Simulation summary

crystal	space group	case	functional	remark	cell volume per atom [A^3/atom]	expt.
manganese aluminium boride MAB phase	Cmmm, no. 65	(100) biaxial strain, ε = -2.4%	HISS	doubtful	8.6	unstrained Mn2AlB2 (Cmmm): volume = 9.35 Å³/atom (diffraction)
NbW3S5Te3	P3m1, no. 156	(0001) biaxial strain, ε = +3%	rev-vdW-DF2	-	21.8	-
NbCo4Pt	F-43m, no. 216	(001) biaxial strain, ε = +1.5%	LDA	-	11.8	-
RbIn3I4	Cmmm, no. 65	-	AM05	-	44.1	-
CsLiWO4	I-4	-	r2SCAN	-	22.0	-
Y2Ni4AlSi3	P-4m2, no. 115	(001) biaxial strain, ε = -1.6%	r2SCAN	-	14.7	-
scandium sesquiselenide	R-3, no. 148	-	PBEsol	-	23.8	-
In4GaPSb4	Imm2, no. 44	-	PBEsol	-	31.3	-
Mg3Zn2S2Te3	Imm2, no. 44	-	LDA	-	26.4	-
Ir3NiSi2	Fmmm, no. 69	-	PBEsol	-	14.1	-
TlCu3Se2	C2/m, no. 12	(001) biaxial strain, ε = +3%	PBEsol	-	19.2	-
MoMnFeZn	F-43m, no. 216	-	MS2	doubtful	13.3	-